Measurements on MoO(PO4) (P4/n) find a Néel temperature of 16.2 K (by neutron diffraction, on a single crystal) and a Curie-Weiss temperature of -4 K (give or take 1, in the basal plane, from the magnetic susceptibility, on a single crystal). Within r²SCAN+U, MoO(PO4) (space group Cc) is found to have a Néel temperature of 7.8 K, a mean-field ordering temperature of 21 K, a θCW of -23 K, a magnon bandwidth of 11 meV, a max. magnon speed of 5.6 km s⁻¹ and a magnon velocity (minimum) of 1.9 km s⁻¹.